Simulation summary

rhombohedral ZnB2ZrO6 (R-3, rhombohedral) was studied in MACE-MPA-0 (machine-learned potential), where its ΔE_f equals -2.64 eV/atom. In experiments on TiBaO3 (P4mm), the band gap is 3.2 eV (tetragonal, approximate). Within B3PW91, tetragonal perovskite TiBaO3 is found to have a calculated E_gap of 3.48 eV. Within PBEsol, hexagonal CSiO4 (P63, hexagonal) is found to have a calculated E_gap of 6.09 eV. HgZnTe2 (P63mc) was studied in r2SCAN+rVV10 (remark: doubtful: it includes the strain energy of another functional's geometry), where its ΔE_f equals -0.31 eV/atom. warwickite Fe2BO4 (Pnma, orthorhombic) was studied in r2SCAN, where its magnetic moment equals 0.04 μB per atom. Within LDA (VWN), LaMnFe (Imma) is found to have a DOS near E_F (about ±0.2 eV) of 1.202 states/eV per atom, a spin polarisation near the Fermi level of -28.75 % and a highest spin moment of any atom of 2.402 Bohr magnetons. Experiment gives CoS (P63/mmc) a formation enthalpy of -82.8 kJ/mol. Within PBEsol, hexagonal CoS is found to have a ΔE_f of -0.42 eV/atom. Within PBE, rhombohedral La-V-Sn compound LaV6Sn5 (R-3m, rhombohedral) is found to have a magnetic moment of 0.00 μB per atom. tetragonal Li-Sc compound LiSc (P4mm, tetragonal) was studied in PET-OMat-S (machine-learned potential), where its ΔE_f equals 0.11 eV/atom. Within r2SCAN, orthorhombic Ti3TaSi3Ge (Pmm2, orthorhombic) (+2.4% biaxial strain in the (001) plane) is found to have a DOS near E_F (about ±0.2 eV) of 0.538 states/eV per atom. orthorhombic SnC2O6 (C222, orthorhombic) was studied in PBEsol, where its ΔE_f equals -0.89 eV/atom. orthorhombic ScTaAl2As2 (scandium tantalum aluminum arsenide) (F222, orthorhombic) was studied in r2SCAN (remark: doubtful: it includes the strain energy of another functional's geometry), where its ΔE_f equals -0.43 eV/atom. trigonal SnPt2S6 (tin platinum sulfide) (P-3m1, trigonal) (-1% biaxial strain in the (0001) plane) was studied in HSE06, where its calculated E_gap equals 0.95 eV. Within PBEsol, orthorhombic ordered Ba0.5Sr0.5ZrO3 (Amm2, orthorhombic) (-1.5% biaxial strain in the (100) plane) is found to have an a-axis length of 8.372 Å, a cell parameter along the b axis of 5.789 Å, a unit-cell parameter c of 5.806 Å, a density of 5.941 g/cm3, a mean nearest-neighbour distance of 2.225 Å and a minimum first-shell distance around O of 2.048 Å. Within r2SCAN, trigonal ZrMoN2 (zirconium molybdenum nitride) (P-3m1, trigonal) (P-3m1 order with 25% unlike pairs) is found to have a DOS near E_F (about ±0.4 eV) of 0.393 states/eV per atom and a total energy with respect to the P3m1-ordered phase of -12.63 meV/atom. Within PBEsol, CaCu5-type Ni5La (+3% biaxial strain in the (11-20) plane, other dimensions held) (remark: doubtful: the average over energy may be far from the value at the Fermi level itself, and can even change the other way) is found to have a DOS near E_F (about ±0.2 eV) of 1.081 states/eV per atom. Within PBE, tetragonal SnTiSrBaO6 (P42/mmc, tetragonal) (remark: doubtful) is found to have a harmonic mean of the directional hole effective masses of 1.109 m0. trigonal ReMoS2Te2 (P3m1, trigonal) (-1.5% biaxial strain in the (0001) plane) was studied in PBE+D3(BJ), where its DOS near E_F (about ±0.2 eV) equals 0.407 states/eV per atom, its energy difference ΔE with respect to the unstrained lattice equals 5.139 meV/atom and its mean in-plane stress σ_∥ (positive = tensile) equals -2.746 GPa. Within SevenNet-l3i5 (machine-learned potential), orthorhombic Ti3Co2NiSi3 (titanium cobalt nickel silicide) (Amm2, orthorhombic) (+1.5% biaxial strain in the (001) plane) is found to have an average volume per atom of 13.2 A^3/atom. Measurements on unstrained GeS0.5Se0.5 (alloy, Pnma) find a band gap of 1.38 eV (polarised absorption and photoreflectance). Within HSE06@PBE, monoclinic ordered GeS0.5Se0.5 (P21/m, monoclinic) (-2.4% uniaxial strain along [100], other dimensions held) is found to have a calculated E_gap of 1.15 eV. In4NPAs2 (Cm) was studied in LDA, where its calculated E_gap equals 0.00 eV. Experimentally, In2O3 (Ia-3) has a bulk modulus of 184 GPa (powder, synchrotron XRD in diamond anvil cell at room temperature). Within r2SCAN+rVV10, rhombohedral In2O3 (indium oxide) (R-3, rhombohedral) is found to have a bulk modulus B_0 of 144 GPa. orthorhombic Mo3TiS4Se4 (Pmm2, orthorhombic) was studied in rev-vdW-DF2, where its average volume per atom equals 19.3 A^3/atom. Within SCAN, tetragonal Cu-Al compound CuAl2 (I4/mmm, tetragonal) (+2.4% biaxial strain in the (001) plane) is found to have a DOS near E_F (about ±0.2 eV) of 0.372 states/eV per atom and an average band velocity magnitude at E_F of 10.99 10⁵ m/s. Within WC, monoclinic Ti3IrSi4 (titanium iridium silicide) (Pm, monoclinic) is found to have a DOS near E_F (about ±0.2 eV) of 0.557 states/eV per atom. tetragonal Al2NP (P4/mmm, tetragonal) was studied in PBEsol, where its lowest zone-center optical phonon frequency (negative if imaginary) equals -286.4 cm⁻¹. rhombohedral CdMnO2 (cadmium manganese oxide) (R-3m, rhombohedral) (-1.2% biaxial strain in the (0001) plane) was studied in PBE (remark: doubtful), where its DOS near E_F (about ±0.2 eV) equals 0.181 states/eV per atom and its spin polarisation near the Fermi level equals 83.97 %. As measured, WS2 (R3m) at ambient pressure has a volume of 17.74 Å³/atom (diffraction). Within GFN1-xTB (tight binding), rhombohedral WS2 (tungsten sulfide) (R3m, rhombohedral) (at 3 GPa) is found to have an average volume per atom of 16.2 A^3/atom. Within PBE, Cd4SnSiO8 (I-4) (-1.5% uniaxial strain along [001]) is found to have an average volume per atom of 15.1 A^3/atom. As measured, unstrained CrSi2 (P6422) has a highest zone-centre phonon of 456 cm⁻¹ (single crystal, 295 K, circularly polarised Raman). hexagonal CrSi2 (chromium silicide) (P6422, hexagonal) (-1.5% biaxial strain in the (0001) plane) was studied in SevenNet-0 (machine-learned potential) (remark: without LO-TO splitting), where its ω_max(Γ) equals 354 cm⁻¹. orthorhombic KAlZr2O6 (potassium aluminum zirconium oxide) (Amm2, orthorhombic) (started as Amm2) was studied in r2SCAN, where its a-axis length equals 7.306 Å, its cell parameter along the b axis equals 5.697 Å, its unit-cell parameter c equals 8.642 Å, its density equals 3.181 g/cm3, its mean nearest-neighbour distance equals 1.962 Å and its minimum pair distance r_min around Al sites equals 1.807 Å. In the lab, Pd3Fe (Cu3Au type, Pm-3m) shows a saturation moment per atom of 1 μB (approximate value). Within vdW-DF, cubic Pd-Fe compound Pd3Fe (Fm-3m, cubic) is found to have a magnetic moment of 1.01 μB per atom.